DFT results

At the DFT-r2SCAN level, AcHf2N3 in Immm, no. 71 shows a volume of 15 Å^3/atom.

At the DFT-r2SCAN level, ordered PbCu2Cd0.5Zn0.5Se4 in P-42m, no. 111 shows a volume of 25 Å^3/atom.

According to DFT-r2SCAN, AlN2Ti3 in P6_3/mmc, no. 194 has a volume of 12 Å^3/atom.

Experiment gives ThSiO4 (P21/c) a volume of 12.38 Å³/atom (diffraction). At the DFT-HSE06 level, ThSiO4 in P21/c shows a volume of 12 Å^3/atom.